Simulation summary

* GeSbTe3 in R3m, sheet, 2 layers: DFT (r2SCAN) (remark: doubtful) average DOS within approximately ±0.2 eV of the Fermi level 0.442 states/eV per atom
* MgPd2Sb in Fm-3m, (110)-oriented surface, 6.8 Å film: r2SCAN+SOC average DOS within approximately ±0.2 eV of the Fermi level 0.537 states/eV per atom
* MgMnZn6 in Amm2, (010)-oriented surface, 12.4 Å film: DFT (r2SCAN) average DOS within approximately ±0.2 eV of the Fermi level 0.392 states/eV per atom, near-EF spin polarization -29.05 %, largest local spin magnetic moment μ_spin 3.536 μB
* TaIr in P4/mmm, (110) surface, 8.1 Å film: mBEEF average DOS within approximately ±0.2 eV of the Fermi level 0.898 states/eV per atom
* YbZnPb in P63mc: DFT (r2SCAN) (remark: doubtful) average DOS within approximately ±0.2 eV of the Fermi level 0.961 states/eV per atom
* Zr2Sn in Pnma, (001) surface, 4.6 Å film: DFT (r2SCAN) average DOS within approximately ±0.2 eV of the Fermi level 1.090 states/eV per atom
* BaGeNi2 in P63/mmc, (10-10)-oriented surface, 7.1 Å film: DFT (LDA) (remark: doubtful) average DOS within approximately ±0.2 eV of the Fermi level 0.724 states/eV per atom
* Ga3NiSi2Y3 in P-62m, (10-10)-oriented surface, 17.6 Å film: HSEsol average DOS within approximately ±0.2 eV of the Fermi level 0.347 states/eV per atom
* GeHf6Sn2 in P-62m, (10-10)-oriented surface, 13.1 Å film: DFT (PBEsol) average DOS within approximately ±0.2 eV of the Fermi level 0.834 states/eV per atom
* Ge2NbSc2Ti in P-4m2: TASK average DOS within approximately ±0.2 eV of the Fermi level 0.618 states/eV per atom
* marcasite-type nickel diselenide, (001)-oriented surface, 7.3 Å film: DFT (r2SCAN) average DOS within approximately ±0.2 eV of the Fermi level 0.451 states/eV per atom
* IrNa2O4 in C2/m, (001)-oriented surface, 15.7 Å film: DFT (r2SCAN) average DOS within approximately ±0.2 eV of the Fermi level 0.508 states/eV per atom, near-EF spin polarization 99.49 %, largest local spin magnetic moment μ_spin 0.541 μB
* FeCo4 in R-3m, (0001) surface, 12.0 Å film: BEEF-vdW average DOS within approximately ±0.2 eV of the Fermi level 1.011 states/eV per atom, near-EF spin polarization -74.30 %, largest local spin magnetic moment μ_spin 2.650 μB
* CaMg5La2 in I4/mmm, (100) surface, 5.0 Å film: DFT (PBEsol) (remark: doubtful: the cells may differ in a second way, such as a distortion that only some of them made, so their differences needn't come from the stated change) average DOS within approximately ±0.2 eV of the Fermi level 0.810 states/eV per atom
* Hf2NbTe2 in I4/mmm: DFT (LDA) average DOS within approximately ±0.2 eV of the Fermi level 0.480 states/eV per atom
* NbW2MoS8 in Pm, sheet, 1 layer: HSE06+D3(BJ) average DOS within approximately ±0.2 eV of the Fermi level 0.184 states/eV per atom
* Al2Ir2La in P4/nmm, (100)-oriented surface, 12.8 Å film: DFT (PBEsol) average DOS within approximately ±0.2 eV of the Fermi level 0.578 states/eV per atom
* Au4Lu in I4/m, (110)-oriented surface, 14.1 Å film: DFT (LDA) average DOS within approximately ±0.2 eV of the Fermi level 0.361 states/eV per atom
* AlGe2Pd7 in I4/mmm: DFT (r2SCAN) average DOS within approximately ±0.2 eV of the Fermi level 0.284 states/eV per atom
* NbTa4 in I4/m, (001)-oriented surface, 8.2 Å film: hybrid DFT (HSE06) (remark: doubtful) average DOS within approximately ±0.2 eV of the Fermi level 0.538 states/eV per atom
* O6UV2 in P-31m: LDA+U (remark: doubtful) average DOS within approximately ±0.2 eV of the Fermi level 0.542 states/eV per atom, near-EF spin polarization 99.56 %
* PdTa5 in Cmmm, (100)-oriented surface, 9.2 Å film: WC average DOS within approximately ±0.2 eV of the Fermi level 1.127 states/eV per atom
* NbW4 in C2/m, (110) surface, 8.5 Å film: SCAN+rVV10 average DOS within approximately ±0.2 eV of the Fermi level 0.758 states/eV per atom
* LaPb in I41/amd: HSE12 average DOS within approximately ±0.2 eV of the Fermi level 0.486 states/eV per atom, mean Fermi velocity ⟨vF⟩ 5.637 10⁵ m/s
* InScZr in P63/mmc: DFT (PBEsol) (remark: doubtful: the cells may differ in a second way, such as a distortion that only some of them made, so their differences needn't come from the stated change) average DOS within approximately ±0.2 eV of the Fermi level 1.391 states/eV per atom
* CuNb2 in I4/mcm, (101)-oriented surface, 9.5 Å film: v2-sregTM average DOS within approximately ±0.2 eV of the Fermi level 1.150 states/eV per atom
* BiCu3Se4 in Pmn21, (110)-oriented surface, 10.4 Å film: r2SCAN+D3(BJ)+SOC average DOS within approximately ±0.2 eV of the Fermi level 0.678 states/eV per atom
* BaMg3 in P63/mmc: DFT (PBEsol) average DOS within approximately ±0.2 eV of the Fermi level 1.027 states/eV per atom
* Ti2IrSi2 in C2/m, (010) surface, 3.9 Å film: r2SCAN+SOC average DOS within approximately ±0.2 eV of the Fermi level 0.940 states/eV per atom
* Hf2TiNbN4 in R3m, (11-20) surface, 7.8 Å film: hybrid DFT (HSE06) average DOS within approximately ±0.2 eV of the Fermi level 0.347 states/eV per atom
* CaIrSn in P4/nmm, (100)-oriented surface, 11.0 Å film: WC average DOS within approximately ±0.2 eV of the Fermi level 0.587 states/eV per atom
* Mn3Pt in Pm-3m: mBEEF average DOS within approximately ±0.2 eV of the Fermi level 1.350 states/eV per atom, mean Fermi velocity ⟨vF⟩ 2.651 10⁵ m/s, near-EF spin polarization 19.35 %, largest local spin magnetic moment μ_spin 2.789 μB [expt.: ordered moment = 3 μB (for Mn, give or take 0.3, at 77 K, by neutron diffraction, on a powder)]